Computed values

## Sr2BiInS5 (Cmc21)
SG4 results
volume: 24.3 Å³ per atom

## NbWRu6Si4 (I4/mmm), +0.5% uniaxial deformation along [001]
HISS results
volume: 12.9 Å³ per atom

## ZrRuPdGa (I-4m2)
DFT-PBEsol results
volume: 15.5 Å³ per atom

## TiV3Rh2Pt2 (Fmmm)
MACE-MPA-0 (machine-learned potential) results
bulk modulus: 210 GPa

## AuInS2 (R-3m)
DFT (r2SCAN) results
density: 6.543 g/cm³
mean distance to the nearest neighbour: 2.368 Å
lattice constant a: 3.884 Å
lattice constant c: 21.90 Å
mean distance from the In site to its 6 nearest neighbours: 2.628 Å

## Hf5S3Se5Te2 (P3m1)
SCAN results
remark: doubtful: it includes the strain energy of another functional's geometry
energy of formation: -1.43 eV per atom

## Cu2MnSiSe4 (I-42m)
DFT (r2SCAN) results
energy of formation: -0.52 eV per atom

## LiLu2RuO6 (P21/c)
DFT-PBEsol results
net moment: 0.30 μB per atom

## Be3HgTe4 (P-43m), biaxially strained by +1.5% in the (110) plane
B3PW91 results
calculated band gap: 2.06 eV

## ordered In0.25Al0.75Se (P63mc), under an applied pressure of 3 GPa
HSE06+D3(BJ) results
lowest optical phonon at the zone centre (negative if imaginary): 19.79 cm⁻¹

## HgSnSe (Cmme), +2% biaxial strain in the (001) plane, other dimensions held
DFT (LDA) results
calculated band gap: 0.00 eV

## α-magnesium sulphate, under an applied pressure of 7.5 GPa
DFT (LDA) results
calculated band gap: 6.30 eV

## SrGeS2 (R-3m)
PET-OMat-S (machine-learned potential) results
elastic constant C44: 46.26 GPa
Poisson's ratio (Hill average): 0.244
longitudinal speed of sound in a polycrystal: 5.095 km/s
transverse speed of sound in a polycrystal: 2.964 km/s
elastic Debye temperature: 338.3 K

## RuAl4 (P-6m2), in the AgAl4 lattice
DFT (r2SCAN) results
density of states within about 0.2 eV of the Fermi level: 0.463 states/eV per atom

## Sc2HfInC (P4/mmm)
SCAN+rVV10 results
density of states within about 0.4 eV of the Fermi level: 0.388 states/eV per atom

## NbS2 (niobium disulphide) (P63/mmc), in the NbSe2 lattice
HSE06+D3(BJ) results
calculated band gap: 0.00 eV
lab value: unstrained NbS2 (2H, P63/mmc): band gap = 0 eV (a metal, no gap)

## Cs3TeO4F (P-43m), +3% biaxial strain in the (111) plane
SevenNet-l3i5+D3(BJ) (machine-learned potential) results
volume: 27.5 Å³ per atom

## In2Al2Te3S3 (Cm)
r2SCAN+D3(BJ) results
remark: doubtful: the cell and its end members may not have kept one structure
energy of mixing from InAlS3 and InAlTe3 in the C2/m structure: 37.52 meV/atom

## RuPt2RhAl2 (P-4m2)
r2SCAN+SOC results
energy of formation: -0.20 eV per atom

## KTaO3 (Pm-3m)
optPBE-vdW results
volume: 13.1 Å³ per atom
lab value: volume = 12.69 Å³/atom (298 K, diffraction)

## Fe2Ni3Pt (P4/mmm)
DFT-PBEsol results
density of states within about 0.2 eV of the Fermi level: 1.065 states/eV per atom
spin polarisation near the Fermi level: -52.48 %
shear modulus (Hill average): 97.69 GPa
Young's modulus (Hill average): 256.2 GPa
elastic constant C11: 403.6 GPa
elastic constant C12: 102.1 GPa

## ordered PbSe0.5S1.5 (Fmm2)
DFT (LDA) results
volume: 23.5 Å³ per atom

## Ti2InC MAX phase, biaxially strained by +2.4% in the (10-10) plane
hybrid DFT (HSE06) results
calculated band gap: 0.00 eV
lab value: unstrained Ti2InC (P63/mmc): band gap = 0 eV (a metal, no gap)

## Ba3Hf2PbO9 (P-3m1)
SevenNet-l3i5 (machine-learned potential) results
energy of formation: -2.82 eV per atom